Calculated properties

1. Au1 Ba1 Ge2 In1 in I4mm, no. 107, in the unit cell of BaAuAlGe2: r²SCAN mean distance to the closest neighbouring atom 2.775 angstrom, mean In-site bond distance (CN = 5) 2.730 angstrom
2. Ga1 In1 S2 Te1 in Cmc21, no. 36: BEEF-vdW directional harmonic mean hole mass ⟨1/mh*⟩⁻¹ 0.755 m_0, mixing energy relative to InGaTe3 and InGaS3 in the Cmc21 structure 4.063 meV atom⁻¹
3. L10 NiFe in P4/mmm, no. 123, under uniaxial strain of +3% in the [100] direction: PBEsol lowest zone-center optical phonon frequency (negative if imaginary) 214.2 1/cm
4. Hg4BeS4Se in R3m: mBEEF conduction-band effective mass 0.05 m_0
5. Br6 Co1 Pt1 in R-3, no. 148: PBEsol (remark: without LO-TO splitting) highest-frequency Γ mode without LO–TO splitting 215 1/cm
6. As1 B3 P1 Sb1 in P3m1, no. 156, under biaxial strain of -0.75% in the (0001) plane: PET-MAD-S 1.6 (machine-learned potential) lowest zone-center optical phonon frequency (negative if imaginary) 101.2 1/cm, average lattice thermal conductivity at 300 K 201.3 W/mK, κph(300 K) perpendicular to the c axis 251.1 W/mK, κL,c(300 K) 101.5 W/mK, average lattice thermal conductivity of the isotopically pure crystal at 300 K 235.0 W/mK
7. tetragonal SrSnO3 in I4/mcm, no. 140: RPA@r²SCAN formation energy -2.54 eV atom⁻¹
8. rhombohedral Se in R-3, no. 148, at a pressure of 6 GPa: HSE06+D3 average volume per atom 22.1 Å3/atom [observed: Se (R-3) at ambient pressure: volume = 27.51 Å³/atom (diffraction)]
9. As4 Mn1 in P-1, no. 2: r²SCAN computed energy band gap 0.25 eV
10. HfTiVN3 in P3m1, +1.6% biaxial strain in the (0001) plane, other dimensions held: PBEsol+DMFT largest long-lived d-shell local moment in the paramagnetic state 1.846 μB, largest instantaneous d-electron local moment 2.383 μB
11. Ni1 Si1 in Pmmn, no. 59, in the unit cell of NiAl: PBEsol (remark: without LO-TO splitting) highest-frequency Γ mode without LO–TO splitting 309 1/cm [observed: Ni1 Si1 (Pnma): highest zone-centre phonon = 398 cm⁻¹ (film, Raman scattering at room temperature)]
12. ordered Ba0.5Sr1.5Zn in P4mm, no. 99: SevenNet-0 (machine-learned potential) elastic stiffness constant C44 5.86 GPa, isotropic Poisson ratio (VRH) 0.293, polycrystalline P-wave velocity 2.668 km/s, vt (polycrystal) 1.443 km/s, Debye temperature from elastic constants 140.2 K
13. Al1 As1 Ga2 P2 in Cm, no. 8: LDA polycrystalline P-wave velocity 6.109 km/s, vt (polycrystal) 3.457 km/s, Debye temperature from elastic constants 416.2 K
14. Rb6 S1 Se1 Te2 in P3, no. 143: r²SCAN+SOC (remark: doubtful) conduction-band effective mass 0.49 m_0
15. Au1 Cu1 Y1 in I4mm, no. 107: optB88-vdW average volume per atom 19.3 Å3/atom
16. Au1 P2 Si1 in P-4m2, no. 115: LDA formation energy -0.12 eV atom⁻¹
17. Ru1 Ti5 in Cmmm, no. 65, under uniaxial strain of +3% in the [100] direction: HSE06 lowest zone-center optical phonon frequency (negative if imaginary) 89.89 1/cm
18. Al2 Ga1 N4 Y1 in Pmm2, no. 25, in the unit cell of ScGaAl2N4: PBEsol static dielectric constant 10.4
19. Ag1 Cu1 Rh1 Ta1 in F-43m, no. 216: PBEsol lowest zone-center optical phonon frequency (negative if imaginary) 129.4 1/cm
20. CdZnSeTe in P3m1, -4.5% biaxial strain in the (0001) plane, other dimensions held: PBEsol energy relative to the unstrained structure 43.10 meV atom⁻¹, mean in-plane normal stress in the tension-positive convention -6.032 GPa
21. Cd1 Cu2 Ru2 Zn3 in Fmmm, no. 69: WC D(E) averaged from about 0.2 eV below to about 0.2 eV above EF 0.419 states/eV per atom
22. Ca1 Hf1 O6 Sb2 in R3, no. 146, in the unit cell of CaSb2TiO6: PBEsol computed energy band gap 2.95 eV
23. Hg1 Se3 Te1 Zn3 in P3m1, no. 156: HSE06 computed smallest valence-to-conduction band gap at the same k-point 1.094 eV
24. Al3 As3 Bi2 In2 in R3m, no. 160, in the unit cell of In2Al3As3Sb2: PBEsol D(E) averaged from about 0.2 eV below to about 0.2 eV above EF 0.160 states/eV per atom
25. O2 S1 Sb2 in Pnnm, no. 58: LDA (remark: doubtful: it relaxed to a cell whose proportions differ from the given one's by over 8%) formation energy -0.97 eV atom⁻¹
26. Hg1 Mg2 O3 in C2/m, no. 12: HSE06 highest Γ-point phonon frequency of the simulation cell 720.1 1/cm
27. Al2 B1 Ga1 Sb4 in R3m, no. 160: r²SCAN (remark: without LO-TO splitting) highest-frequency Γ mode without LO–TO splitting 553 1/cm
28. Cl2 Cu1 K1 in R-3m, no. 166, under biaxial strain of +2% in the (0001) plane: PBEsol energy relative to the unstrained structure 0.620 meV atom⁻¹, mean in-plane normal stress in the tension-positive convention 0.185 GPa
29. Ba1 Nb2 O6 Sr1 in Fm-3m, no. 225: PET-OMat-S (machine-learned potential) (remark: without LO-TO splitting) highest-frequency Γ mode without LO–TO splitting 727 1/cm
30. BaCuIn in P-6m2: LDA formation energy -0.17 eV atom⁻¹
31. A15 V3Ir: r²SCAN+SOC formation energy -0.57 eV atom⁻¹
32. Cd1 N6 in C2, no. 5: rVV10 computed energy band gap 2.25 eV